Computed values

| Crystal | Symmetry | Case | Functional | Remark | Result | experiment |
|---|---|---|---|---|---|---|
| S₂Te | No. 5 | (100) biaxial strain, ε = +3.6% | PET-OMAD-S+D3(BJ) (machine-learned potential) | doubtful: it relaxed to a cell whose proportions differ from the given one's by over 8% | volume 22.3 Å^3/atom | - |
| BaCaEu₄ | No. 123 | - | PBEsol | - | polycrystalline transverse sound velocity 1.302 km/s; Debye temperature ΘD from the average sound velocity 124.3 K | - |
| hexagonal-diamond Ge | P63/mmc | -1.2% biaxial strain in the (11-20) plane | vdW-DF3-opt2 | - | energy relative to the unstrained structure 3.051 meV atom⁻¹; avg. in-plane stress (+ = tension) -1.814 GPa | - |
| Ag₂CuSiTe₄ | No. 121 | uniaxial [001] strain of +2% | HSE06 | - | calculated band gap Eg 0.00 eV | - |
| Ru₃Ti₅ | No. 123 | - | PBEsol | - | elastic stiffness c33 311.9 GPa; elastic stiffness c44 88.05 GPa; νH 0.283; longitudinal sound speed in the polycrystalline material 6.453 km/s; polycrystalline transverse sound velocity 3.547 km/s; Debye temperature ΘD from the average sound velocity 481.7 K | - |
| 1T-HfS2 | P-3m1 | +3% shear strain between [1-100] and [11-20] | PET-OMAD-S+D3(BJ) (machine-learned potential) | - | mean κ_lat (T = 300 K) 11.84 W/m·K; κ_lat ⊥ c at 300 K 15.94 W/m·K; c-axis phonon thermal conductivity κph at T = 300 K 3.623 W/m·K; average κL at 300 K (isotopically pure) 11.94 W/m·K | - |
| Cu₂LaMg | No. 225 | under biaxial strain of +3.6% in the (111) plane, other dimensions fixed | PET-OMAD-S (machine-learned potential) | - | wavenumber of the lowest-lying optical phonon at the Brillouin zone centre (negative if imaginary) 47.32 1/cm | - |
| Al₃AsP₂ | No. 31 | - | r2SCAN | - | longitudinal sound speed in the polycrystalline material 7.332 km/s; polycrystalline transverse sound velocity 4.194 km/s; Debye temperature ΘD from the average sound velocity 500.9 K | - |
| Al₂HfPt₄Y | No. 187 | - | SCAN | - | N(E) within ~0.2 eV of EF 0.524 states/eV per atom | - |
| WSn2SSe5 | P3m1 | - | r²SCAN+rVV10 | - | N(E) within ~0.2 eV of EF 0.193 states/eV per atom | - |
| AgAl₂AuO₄ | No. 164 | periodic 2/2 multilayer | PBEsol | - | volume 11.0 Å^3/atom | - |
| BaLaZn4 | P6/mmm | - | PET-OMat-S (machine-learned potential) | - | elastic stiffness c44 6.01 GPa; νH 0.348; longitudinal sound speed in the polycrystalline material 2.951 km/s; polycrystalline transverse sound velocity 1.426 km/s; Debye temperature ΘD from the average sound velocity 161.1 K | - |
| Ag₂AlGaSe₄ | No. 121 | - | rMS-RPBEl | - | formation energy from the elements -0.44 eV atom⁻¹ | - |
| HP-Bi₂O₃ | - | under biaxial strain of +1.6% in the (10-10) plane, other dimensions fixed | PBEsol | - | energy relative to the unstrained structure 2.599 meV atom⁻¹; avg. in-plane stress (+ = tension) 1.598 GPa | - |
| AlAsIn₂P₂ | No. 156 | (0001) biaxial strain, ε = +1% | PBEsol on HSE06 bands+SOC | - | mean mobility of electrons over crystal directions at 300 K 3175 cm² V⁻¹ s⁻¹; average electron mobility in the strained plane at 300 K 3304 cm² V⁻¹ s⁻¹; electron mobility perpendicular to the strained plane at 300 K 2916 cm² V⁻¹ s⁻¹; p-type carrier mobility at 300 K (orientational average) 147.2 cm² V⁻¹ s⁻¹; mean μp within the strained plane at T = 300 K 108.2 cm² V⁻¹ s⁻¹; hole mobility perpendicular to the strained plane at 300 K 225.1 cm² V⁻¹ s⁻¹ | - |
| As₃Ga₂In₂Sb | No. 156 | - | SevenNet-0 (machine-learned potential) | - | volume 28.3 Å^3/atom | - |
| Al₃GaN₄ | No. 160 | (0001) biaxial strain, ε = -1% | HSE06 | - | calculated minimum direct band gap 4.544 eV | Al0.75Ga0.25N (alloy, wurtzite, P63mc): band gap = 5.25 eV (film, 300 K, deep-UV photoluminescence) |
| BeHg₂S₅Zn₂ | No. 160 | - | DSH | - | calculated band gap Eg 2.09 eV | - |
| Bi₂O₇Sr₂ | No. 74 | (010) biaxial strain, ε = -0.5% | HSE06 | - | maximum first-shell bond length around strontium 2.947 Å; lattice strain perpendicular to the (010) planes 0.441 % | - |
| Al₆O₁₂Sr₄Te sodalite | - | - | HSE06 | - | wavenumber of the lowest-lying optical phonon at the Brillouin zone centre (negative if imaginary) 63.05 1/cm | - |
| AuScS2 | R-3m | - | AK13 | - | average high-frequency dielectric constant 6.325; direction-averaged n(0) 2.515 | - |
| Al₄CuTi | No. 123 | - | MACE-MPA-0 (machine-learned potential) | - | formation energy from the elements -0.01 eV atom⁻¹ | - |
| wurtzite InAs | P63mc | +1% uniaxial strain along [11-20] | HISS | - | volume 28.0 Å^3/atom | unstrained InAs (F-43m): volume = 27.79 Å³/atom (diffraction) |
| PtRu₇ | No. 42 | - | MACE-MPA-0 (machine-learned potential) | without LO-TO splitting | ω_max(Γ) 219 1/cm | - |